| crystal | space group | system | method | remark | result | measured |
|---|---|---|---|---|---|---|
| orthorhombic yttrium titanium oxide (YTi2O5) | Pmn21 | - | r2SCAN+U | - | volume 12.8 Å³/atom | - |
| orthorhombic titanium molybdenum silicide (TiMo2Si6) | C222 | - | r2SCAN, from the optical spectrum | - | plasma energy of the free electrons 2.14 eV | - |
| tetragonal SiTeY2 | I41/amd | - | r2SCAN+rVV10 | - | calculated band gap 0.00 eV | - |
| tetragonal BCd2CuS4 | I-4 | (110) facet | r2SCAN meta-GGA | may be polar | surface energy 0.51 J/m2 | - |
| hexagonal strontium aluminum germanide (Sr2Al3Ge) | P-6m2 | - | r2SCAN meta-GGA | - | shear modulus 32 GPa; Young's modulus 78 GPa | - |
| rhombohedral FeF3 | R-3c | gap: HSE06, wavelength: 589, thickness: 500 | an independent-particle absorption spectrum (r2SCAN+rVV10, shifted to HSE06's gap) | - | calculated height of the onset of absorption above the band gap 0.00 eV; refractive index at 589 nm 1.65; birefringence at 589 nm 0.021 | refractive index = 1.54 (rhombohedral, single crystal, at 525 nm) |
| monoclinic AsO5V | Cc | - | r2SCAN meta-GGA | - | formation energy -1.86 eV/atom | - |
| HfCo3Al2 | P-3m1 | - | r2SCAN, with independent particles | - | film's extinction coefficient k at 365 nm 2.04; film's refractive index n at 365 nm 3.04 | - |
| monoclinic AuCsS3Si | C2/m | - | r2SCAN+rVV10 | - | net magnetic moment 0.00 μB/atom | - |
| L10 FePt | P4/mmm | - | r2SCAN meta-GGA | - | volume 13.9 Å³/atom | volume = 13.80 Å³/atom (diffraction) |
| CrGeO4 | I41md | - | r2SCAN+U | - | density 5.56 g/cm³; energy above competing phases 23 meV/atom; states at Fermi level 0.04 per eV per atom | - |
| Heusler AlCu2Zr | Fm-3m | - | DFT (PBEsol) | - | volume 14.7 Å³/atom | - |
| trigonal Bi4GeTe7 | P-3m1 | - | r2SCAN+rVV10 | - | shear modulus 21 GPa; Young's modulus 51 GPa | - |
| Ag5Al6 | C2/m | - | isotropic Eliashberg theory in r2SCAN | - | superconducting temperature by isotropic Eliashberg theory in r2SCAN, with any correction for spin-orbit coupling 0.2 K | - |
| orthorhombic niobium nitride (Nb3N2) | Immm | temperature: 60 | HSE06 hybrid DFT | - | share of the heat-carrying phonons' scattering that is by four-phonon collisions at 60 K by the Boltzmann equation in HSE06 3.2 %; free path beyond which half of the heat is carried at 60 K by the Boltzmann equation in HSE06 1086.0 nm | - |
| ErCrTeO6 | P-31c | (2-1-14) surface | r2SCAN+U | - | surface energy 1.48 J/m2 | - |